DFT results

CoZnAl2 (Cmcm); DFT-LDA; density of states within about 0.2 eV of the Fermi level 0.539 states/eV per atom; spin polarisation near the Fermi level -1.37 %; largest spin moment on one atom 0.129 μB
Al2 Mn3 Si1 (Cmmm, no. 65); GGA-PBEsol; density of states within about 0.2 eV of the Fermi level 0.575 states/eV per atom; spin polarisation near the Fermi level -41.01 %; largest spin moment on one atom 2.064 μB; magnetocrystalline anisotropy (positive for an easy axis) -0.098 meV/atom; magnetocrystalline anisotropy per volume (positive for an easy axis) -1.294 MJ/m³; orbital moment of the most magnetic element 0.021 μB
fct CoPt, [100], [001] shear strain component = +3.38%; r²SCAN; density of states within about 0.2 eV of the Fermi level 0.760 states/eV per atom; mean Fermi velocity 4.486 10⁵ m/s; spin polarisation near the Fermi level -60.86 %; largest spin moment on one atom 2.173 μB; energy relative to the unstrained cell 6.127 meV/atom; shear stress 4.218 GPa; vs measured: CoPt (P4/mmm): ordered moment = 1.7 μB (for Co, on a powder)
Au2 La1 Pt1 (C2/c, no. 15), external pressure of 4.5 GPa; r²SCAN+rVV10; density of states within about 0.2 eV of the Fermi level 0.375 states/eV per atom
C2 Ge3 (I-4m2, no. 119); r²SCAN; density of states within about 0.2 eV of the Fermi level 0.252 states/eV per atom
Cd3 Ga3 Ge2 Pt1 (P-62m, no. 189); SCAN+rVV10 (remark: doubtful); density of states within about 0.2 eV of the Fermi level 0.409 states/eV per atom
Ge2 Pt1 (Pnnm, no. 58); LDA+SOC; density of states within about 0.2 eV of the Fermi level 0.365 states/eV per atom
Sn5STe4 (Imm2), on the lattice of Ge5STe4; GGA-PBEsol; density of states within about 0.2 eV of the Fermi level 0.170 states/eV per atom
AuBi (Pmma); SCAN+rVV10; density of states within about 0.2 eV of the Fermi level 0.504 states/eV per atom
Ru2 Y3 Zn4 (C2/m, no. 12); GGA-PBEsol; density of states within about 0.2 eV of the Fermi level 0.550 states/eV per atom
Al1 Fe7 (Fm-3m, no. 225); PBEsol+SOC; density of states within about 0.2 eV of the Fermi level 1.009 states/eV per atom; largest spin moment on one atom 2.404 μB; largest orbital moment on one atom, in size 0.088 μB
Ir3 Ni4 (C2/m, no. 12); mBEEF; density of states within about 0.2 eV of the Fermi level 1.139 states/eV per atom